DFT results

Crystal & Symmetry & Case & Functional & Remark & Result & experiment \\
\hline
LiNbS$_2$ & P$\bar{6}$m2 & - & DFT (PBEsol) & without LO-TO splitting & maximum zone-center phonon frequency (no LO-TO splitting) 407 cm-1 & - \\
B$_4$CaNb & P6/mmm & - & TM & - & formation energy -0.59 eV/atom & - \\
AlFe2Si & Fm-3m & - & DFT (PBEsol) & - & atomic volume 10.7 Å^3/atom & - \\
NbSnV$_2$ & Ama2 & - & DFT (r2SCAN) & - & atomic volume 16.3 Å^3/atom & - \\
LaLuO$_9$Y$_4$ & Cm & - & hybrid DFT (HSE06) & - & theoretical minimum direct band gap 5.539 eV & - \\
YbNiIn2 & Cmcm & -2% uniaxial strain along [010] & hybrid DFT (HSE06) & - & density of states within about 0.2 eV of the Fermi energy 0.343 states/eV per atom & - \\
Al$_2$In$_2$STe$_3$ & P3m1 & +2% biaxial strain in the (0001) plane, other dimensions held & HSE06+D3 & - & average nearest-neighbor distance 2.663 Å; shortest S–neighbor distance in the first coordination shell 2.598 Å; d$_{max}$ from S to its first coordination shell 2.598 Å & - \\
GeO$_4$Ti & I$\bar{4}$ & - & hybrid DFT (HSE06) & - & atomic volume 21.4 Å^3/atom & - \\
K2UO4 & I4/mmm & +3% biaxial strain in the (100) plane & hybrid DFT (HSE06) & - & theoretical band-gap energy 3.90 eV & - \\
Co$_2$Cr$_2$Nb$_3$V & Fmm2 & - & r²SCAN-L & - & density of states within about 0.4 eV of the Fermi energy 1.034 states/eV per atom & - \\
NbNi$_3$ & R$\bar{3}$m & - & PET-OMat-S (machine-learned potential) & - & atomic volume 12.4 Å^3/atom & NbNi3 (Pmmn): volume 12.32 Å³/atom (diffraction) \\
Ca$_2$In & Cmcm & at 3 GPa & r²SCAN+D3(BJ) & - & atomic volume 28.3 Å^3/atom & Ca2In (Pnma) at ambient pressure: volume 32.53 Å³/atom (diffraction) \\
ZnRhSi2 & P4/nmm & +4.5% uniaxial strain along [010] & mBEEF & - & density of states within about 0.2 eV of the Fermi energy 0.282 states/eV per atom & - \\
B$_2$Fe$_3$ & P4/mbm & at 6 GPa & r²SCAN-L & - & theoretical band-gap energy 0.00 eV & - \\
Ca$_4$GeSe$_6$Sn & C2/m & - & revTPSS & - & m$_h$* (harmonic average over directions) 0.374 m₀ & - \\
Fe$_3$Mn$_2$Pd$_3$ & Pmmm & -0.8% biaxial strain in the (001) plane & DFT (r2SCAN) & not the ground state & d$_{max}$ from Fe to its first coordination shell 2.858 Å; lattice strain Δd/d$_0$ of the (001) planes 0.942 % & - \\
CoIn2 & Cmc21 & at 7.5 GPa & DFT (r2SCAN) & - & crystallographic density D$_x$ 8.583 g/cc; average nearest-neighbor distance 2.516 Å; minimum Co–neighbor distance d$_{min}$ 2.500 Å & CoIn2 (CuMg2 type, Fddd) at ambient pressure: density 8.68 g/cm³ \\
VCaNO$_2$ & No. 140 & - & PET-OMat-S (machine-learned potential) & without LO-TO splitting & maximum zone-center phonon frequency (no LO-TO splitting) 834 cm-1 & - \\
CdHgSTe & R3m & - & DFT (PBEsol) & - & Hill shear modulus 14.25 GPa; modulus of elasticity (Hill average) 38.90 GPa; elastic constant C$_{11}$ 70.15 GPa; elastic constant C$_{12}$ 36.18 GPa; elastic constant C$_{13}$ 34.29 GPa; elastic constant C$_{33}$ 80.87 GPa & - \\
CuGe$_3$Sr & I4mm & on the lattice of SrPdGe3 & PET-OMAD-S (machine-learned potential) & - & bulk modulus K 56 GPa & - \\
IrSi & Pmmn & - & LAK & - & density of states within about 0.2 eV of the Fermi energy 0.391 states/eV per atom; ⟨v$_F$⟩ 5.780 10⁵ m/s & - \\
ScTeCl & Pmmn & - & DFT (LDA) & - & atomic volume 26.5 Å^3/atom & - \\
H$_6$Rb$_3$Rh & Fm$\bar{3}$m & - & hybrid DFT (HSE06) & - & theoretical band-gap energy 4.56 eV & - \\
K2NiF4-type O$_4$SnSr$_2$ & I4/mmm & at 3 GPa & MVS & - & average electron effective mass 0.37 m₀ & - \\